A15 V₃Si [Pm3̄n], at 6 GPa
functional: GGA-PBE
volume: 12.6 Å³ per atom
measured: V3Si (Pm-3n) at ambient pressure: volume = 13.03 Å³/atom (diffraction)

D022 VAl₃ [I4/mmm], +3% uniaxial strain along [110]
functional: r²SCAN
volume: 14.8 Å³ per atom

α-GeTe [R3m]
functional: RPBE
volume: 29.4 Å³ per atom
measured: GeTe (Fm-3m): volume = 26.81 Å³/atom (diffraction)

zinc-blende AlP, +1% uniaxial strain along [001]
functional: PET-OMAD-S (machine-learned potential)
volume: 20.5 Å³ per atom

Ca₃SnN (calcium tin nitride) [Pm3̄m]
functional: SevenNet-l3i5 (machine-learned potential)
volume: 23.6 Å³ per atom

CaC₂-I [I4/mmm]
functional: GGA-PBE
volume: 16.1 Å³ per atom
measured: CaC2 (P-1): volume = 16.32 Å³/atom (diffraction)

matlockite PbFCl
functional: GGA-PBEsol
volume: 19.8 Å³ per atom
measured: volume = 20.31 Å³/atom (diffraction)

4H-Ag, at 7.5 GPa
functional: EAM (force field)
volume: 16.1 Å³ per atom
measured: Ag (P63/mmc) at ambient pressure: volume = 18.04 Å³/atom (diffraction)

rock-salt TiC [Fm-3m], -0.5% uniaxial strain along [111]
functional: GFN1-xTB (tight binding)
volume: 9.8 Å³ per atom
measured: unstrained TiC (Fm-3m): volume = 10.13 Å³/atom (diffraction)

wurtzite SiC, -1% biaxial strain in the (10-10) plane
functional: r2SCAN+rVV10
volume: 10.1 Å³ per atom
measured: unstrained SiC (P63mc): volume = 10.34 Å³/atom (diffraction)

TiTaVC2 [R3m]
functional: PET-OMAD-S (machine-learned potential)
volume: 11.4 Å³ per atom

NaCl-type CsF
functional: PET-MAD-S 1.6+D3(BJ) (machine-learned potential)
volume: 26.8 Å³ per atom
measured: volume = 27.11 Å³/atom (diffraction)

BN [P6̄m2], -1.5% biaxial strain in the (0001) plane
functional: optB88-vdW
volume: 8.6 Å³ per atom
measured: unstrained BN (F-43m): volume = 5.91 Å³/atom (diffraction)

Sc2InAlN4 [R-3m]
functional: GGA-PBE
volume: 11.2 Å³ per atom

zinc-blende BP [F4̄3m], at 5 GPa
functional: GGA-PBE
volume: 11.4 Å³ per atom
measured: BP (F-43m) at ambient pressure: volume = 11.68 Å³/atom (diffraction)

cristobalite-type BPO₄, +0.5% biaxial strain in the (001) plane
functional: PET-OMat-S (machine-learned potential)
volume: 11.1 Å³ per atom
measured: unstrained BPO4 (I-4): volume = 10.38 Å³/atom (diffraction)

ScGa₂AlN₄ (scandium gallium aluminum nitride) [P4̄2m]
functional: PET-OMat-S (machine-learned potential)
volume: 12.2 Å³ per atom

Al [Fm3̄m], at 12 GPa
functional: r²SCAN
volume: 14.4 Å³ per atom
measured: Al (Fm-3m) at ambient pressure: volume = 16.60 Å³/atom (diffraction)

AlB2-type ZrB₂
functional: GGA-PBE
volume: 10.3 Å³ per atom
measured: volume = 10.18 Å³/atom (diffraction)

half-Heusler ScNiSb
functional: GGA-PBEsol
volume: 18.3 Å³ per atom

B11 TiAg [P4/nmm], -1.5% biaxial strain in the (001) plane
functional: GGA-PBEsol
volume: 16.4 Å³ per atom
measured: unstrained TiAg (P4/mmm): volume = 17.17 Å³/atom (diffraction)

LuRh₃B (lutetium rhodium boride) [Pm3̄m]
functional: GGA-PBEsol
volume: 14.0 Å³ per atom
measured: volume = 13.99 Å³/atom (diffraction)

ordered Cd₀.₅Zn₀.₅S [R3m]
functional: PET-MAD-S 1.6 (machine-learned potential)
volume: 22.4 Å³ per atom

beta-AgI [P6₃mc]
functional: r²SCAN
volume: 35.9 Å³ per atom
measured: volume = 34.03 Å³/atom (diffraction)